Calculated properties

Q: What does rigid-ion Morse (force field) give for MgO (space group R3m)?
A: The V/N is 12.1 Å³ per atom.
When MgO (Fm-3m) is measured, the volume is 9.35 Å³/atom (300 K, diffraction).

Task: estimate the PET-OMAD-S (machine-learned potential) result for Sr2ZnCd3Ge2Si2 (space group C2).
Answer: V/N 21.6 Å³ per atom

Task: estimate the DFT-PBEsol result for tetragonal ZrPt₂Ni (space group P4/mmm).
Answer: θ_D from the mean sound velocity 361.3 K

Task: estimate the BLYP result for tetragonal Au₅InF₈ (space group I-4) (lattice parameters set to Ag₅InF₈ values).
Answer: electronic DOS in a window of about ±0.4 eV centered on the Fermi energy 0.412 states/eV per atom

Task: estimate the DFT (r2SCAN) result for CaIn2O4 (space group Fd-3m) (on the lattice of CaY2O4).
Answer: calculated smallest direct gap 2.123 eV
Experimentally, unstrained CaIn2O4 (orthorhombic, Pnma) has a band gap of 3.88 eV (powder, diffuse reflectance).

Q: What does DFT (r2SCAN) give for trigonal Mg₂Zn₆S₅Se₃ (space group P3m1)?
A: The formation energy is -1.08 eV atom⁻¹.

Task: estimate the DFT-PBEsol result for orthorhombic Pd₃In (space group Pmm2) (lattice parameters set to Pd₃Ag values).
Answer: mean nearest-neighbour distance 2.735 angstrom and average distance from the In site to its 12 nearest neighbors 2.776 angstrom

Q: What does optPBE-vdW give for tetragonal RuPt₂Li (space group P4/mmm)?
A: The V/N is 14.6 Å³ per atom.

Task: estimate the rSCAN result for Au2Al (space group Fm-3m).
Answer: V/N 18.4 Å³ per atom

Task: estimate the SOGGA result for tetragonal BaFe₂C₂ (space group I4/mmm) ((001)-plane biaxial strain: +3%, cell clamped out of plane).
Answer: electronic DOS in a window of about ±0.2 eV centered on the Fermi energy 0.528 states/eV per atom, total energy per atom referenced to zero strain 29.43 meV per atom and avg. in-plane stress (+ = tension) 11.26 GPa

Task: estimate the DFT-PBEsol result for cubic TaV (space group Pm-3m) (1/1 SL).
Answer: λ_ep 1.144 and electronic mean free path ℓ at 300 K 2.346 nm
In the lab, Ta0.5V0.5 (alloy, Im-3m) shows an electron–phonon coupling constant of 0.558 (by McMillan's formula, McMillan formula).

Task: estimate the PET-MAD-S 1.6 (machine-learned potential) result for rhombohedral Ga₆Si₅ (space group R-3c) (lattice parameters set to Al₆Si₅ values).
Answer: lowest optical-branch frequency at the BZ center (negative for an imaginary mode) 60.70 cm⁻¹

Q: What does rVV10 give for trigonal SnSeTe (space group P-3m1) (-1.5% isotropic strain within the (0001) plane)?
A: The V/N is 29.1 Å³ per atom.

Q: What does r2SCAN+rVV10 give for rhombohedral IrCo₄ (space group R-3m) (remark: doubtful: it includes the strain energy of another functional's geometry)?
A: The formation energy is 0.05 eV atom⁻¹.

Task: estimate the MACE-MPA-0 (machine-learned potential) result for LaPtBiO6 (space group P312).
Answer: C44 40.56 GPa, ν_H 0.357, aggregate compressional wave velocity V_P 4.575 km s⁻¹, S-wave velocity of the polycrystalline material 2.159 km s⁻¹ and θ_D from the mean sound velocity 293.3 K

Q: What does DFT (r2SCAN) give for monoclinic ZrTa₂NbSi₂ (space group Cm)?
A: The λ_ep is 0.444 and the electronic mean free path ℓ at 300 K is 4.374 nm.

Q: What does DFT-PBEsol give for AgHfNbO5 (space group C2/c) (on the lattice of AgHfVO5)?
A: The lowest optical-branch frequency at the BZ center (negative for an imaginary mode) is -90.72 cm⁻¹, the ε_∞ (isotropic average) is 4.561 and the static refractive index n(0) averaged over directions is 2.136.

Task: estimate the MS2 result for cubic ZnLi₃ (space group Pm-3m) (lattice parameters set to ZnAg₃ values).
Answer: electronic DOS in a window of about ±0.2 eV centered on the Fermi energy 0.386 states/eV per atom and average v_F 8.005 10⁵ m/s

Q: What does PET-OMat-S (machine-learned potential) give for D019 Fe₃Sn (space group P6₃/mmc) (+1% [1-100] uniaxial strain)?
A: The lowest optical-branch frequency at the BZ center (negative for an imaginary mode) is 106.7 cm⁻¹.

Task: estimate the DFT-PBEsol result for CdSnSiO5 (space group C2/c).
Answer: calculated band gap 2.34 eV

Task: estimate the DFT (LDA) result for hexagonal BaNi₂Cu₃ (space group P6/mmm).
Answer: V/N 14.6 Å³ per atom

Q: What does rigid-ion Morse (force field) give for rhombohedral Mg₆ZnO₇ (space group R-3m)?
A: The lowest optical-branch frequency at the BZ center (negative for an imaginary mode) is 87.14 cm⁻¹.

Q: What does DFT (r2SCAN) give for rhombohedral CsLi₂BiBr₆ (space group R-3)?
A: The formation energy is -1.57 eV atom⁻¹.

Task: estimate the PBEsol+SOC result for tetragonal copper monotelluride (space group P4₂/mnm).
Answer: electronic DOS in a window of about ±0.2 eV centered on the Fermi energy 0.749 states/eV per atom